Computed values

Calculations on tin carbide [No. 186] with PET-OMat-S (machine-learned potential) yield a modulus of rigidity (Hill average) of 89.21 GPa, an isotropic Young's modulus in the Voigt–Reuss–Hill (VRH) scheme of 214.3 GPa, a c11 of 245.3 GPa, a c12 of 67.72 GPa, a c13 of 44.27 GPa and a c33 of 272.9 GPa. As measured, Au (Fm-3m) has a shear modulus of 28 GPa (fcc, 293 K), a Young's modulus of 80 GPa, a C11 of 201.6 GPa (single crystal, 0 K), a C12 of 157 GPa (fcc, single crystal, 298 K) and a C44 of 42 GPa (cubic, single crystal, 296.5 K). With EAM (force field), we obtain for fcc gold a modulus of rigidity (Hill average) of 30.07 GPa, an isotropic Young's modulus in the Voigt–Reuss–Hill (VRH) scheme of 84.43 GPa, a c11 of 168.8 GPa, a c12 of 135.3 GPa and a c44 of 44.49 GPa. In experiments on ZrN (Fm-3m), the shear modulus is 157 GPa (cubic rocksalt), the Young's modulus is 510 GPa (fcc), the C11 is 471 GPa (rock salt), the C12 is 88 GPa (295 K, neutron scattering), the C44 is 138 GPa (rock salt) and the Poisson's ratio is 0.25. Calculations on rock-salt ZrN [Fm-3m] with MACE-MPA-0 (machine-learned potential) yield a modulus of rigidity (Hill average) of 127.1 GPa, an isotropic Young's modulus in the Voigt–Reuss–Hill (VRH) scheme of 326.0 GPa, a c11 of 482.7 GPa, a c12 of 133.6 GPa, a c44 of 102.6 GPa and a ν (Hill average) of 0.283. Calculations on ordered ZnS0.5Se0.25Te0.25 [No. 156] with PET-OMat-S (machine-learned potential) yield a modulus of rigidity (Hill average) of 25.45 GPa, an isotropic Young's modulus in the Voigt–Reuss–Hill (VRH) scheme of 66.27 GPa, a c11 of 89.36 GPa, a c12 of 39.63 GPa, a c13 of 34.07 GPa and a c33 of 109.2 GPa. Experimentally, unstrained TaC (B1, Fm-3m) has a shear modulus of 220 GPa (300 K). Experimentally, unstrained TaC (face centered cubic, Fm-3m) has a Poisson's ratio of 0.24. Experimentally, unstrained TaC (face-centered cubic, Fm-3m) has a Young's modulus of 537 GPa. Calculations on TaC [Fm-3m] (on the lattice of VC) with PET-OMat-S (machine-learned potential) yield a modulus of rigidity (Hill average) of 268.7 GPa, an isotropic Young's modulus in the Voigt–Reuss–Hill (VRH) scheme of 725.0 GPa, a c11 of 1675 GPa, a c12 of 364.2 GPa, a c44 of 133.0 GPa and a ν (Hill average) of 0.349. With PET-OMat-S (machine-learned potential), we obtain for Ga5AlN6 [No. 6] a modulus of rigidity (Hill average) of 109.1 GPa and an isotropic Young's modulus in the Voigt–Reuss–Hill (VRH) scheme of 269.8 GPa. Calculations on ordered Cd0.75Hg0.25Se [No. 215] with PET-OMAD-S (machine-learned potential) yield a modulus of rigidity (Hill average) of 14.87 GPa, an isotropic Young's modulus in the Voigt–Reuss–Hill (VRH) scheme of 40.67 GPa, a c11 of 62.25 GPa, a c12 of 45.70 GPa, a c44 of 22.00 GPa and a ν (Hill average) of 0.368. With MACE-MPA-0 (machine-learned potential), we obtain for KBiHf2O6 [P4/mmm] a modulus of rigidity (Hill average) of 64.72 GPa, an isotropic Young's modulus in the Voigt–Reuss–Hill (VRH) scheme of 171.9 GPa, a c11 of 289.4 GPa, a c12 of 88.77 GPa, a c13 of 103.0 GPa and a c33 of 341.0 GPa. With SevenNet-l3i5 (machine-learned potential), we obtain for Zn3SeTe2 [No. 186] a modulus of rigidity (Hill average) of 19.59 GPa, an isotropic Young's modulus in the Voigt–Reuss–Hill (VRH) scheme of 51.64 GPa, a c11 of 74.03 GPa, a c12 of 38.71 GPa, a c13 of 27.71 GPa and a c33 of 89.41 GPa. As measured, Ta5TiC6 (alloy, Fm-3m) has a Young's modulus of 544 GPa. With PET-MAD-S 1.6 (machine-learned potential), we obtain for Ta5TiC6 [No. 65] a modulus of rigidity (Hill average) of 153.4 GPa and an isotropic Young's modulus in the Voigt–Reuss–Hill (VRH) scheme of 382.3 GPa. Calculations on Ba2TiMnO6 [No. 225] with SevenNet-l3i5 (machine-learned potential) (remark: not the ground state) yield a modulus of rigidity (Hill average) of 90.63 GPa, an isotropic Young's modulus in the Voigt–Reuss–Hill (VRH) scheme of 225.5 GPa, a c11 of 242.9 GPa, a c12 of 98.93 GPa, a c44 of 105.7 GPa and a ν (Hill average) of 0.244. With DFT (PBEsol), we obtain for D019 Ti3Ga a modulus of rigidity (Hill average) of 56.25 GPa, an isotropic Young's modulus in the Voigt–Reuss–Hill (VRH) scheme of 147.3 GPa, a c11 of 194.7 GPa, a c12 of 109.6 GPa, a c13 of 74.23 GPa and a c33 of 253.2 GPa.